First-principles data

Compound & Space group & System & Functional & Theoretical band gap [eV] & experiment \\
\hline
B1 calcium sulphide & - & +2% axial strain along [001] at fixed cross-section & B3LYP & 3.97 & unstrained CaS (Fm-3m): band gap 4.5 eV \\
MoTaGeSi$_3$ & Amm2 & ε$_{biax}$ = -0.75% in the (001) plane & PBEsol & 0.00 & - \\
HfZr4O10 & I4/m & -0.75% biaxial strain in the (001) plane & LDA & 3.22 & - \\
Cs$_2$O$_6$IBr & Cm & ε$_{biax}$ = -2% in the (001) plane & PBE0@PBE & 5.05 & - \\
NbTaP$_2$ & Imm2 & +3% [010] uniaxial strain & r2SCAN & 0.00 & - \\
GeSi$_3$ & C2/m & at 1 GPa & MS2 & 0.92 & - \\
InAlO3 & R-3 & - & PBEsol & 2.58 & - \\
TiSTe & R3m & at 2 GPa & LDA & 0.00 & - \\
Mg3PAs & Pmm2 & +3% biaxial strain in the (010) plane & GW (G0W0@PBE) & 1.88 & - \\
Al2NP & P3m1 & on the lattice of Ga2NP & AM05 & 0.00 & - \\
LaOH & Fddd & at 12 GPa & r2SCAN+SOC & 2.44 & - \\
TiPbSr$_2$O$_6$ & I4/m & - & HSE06 & 3.11 & - \\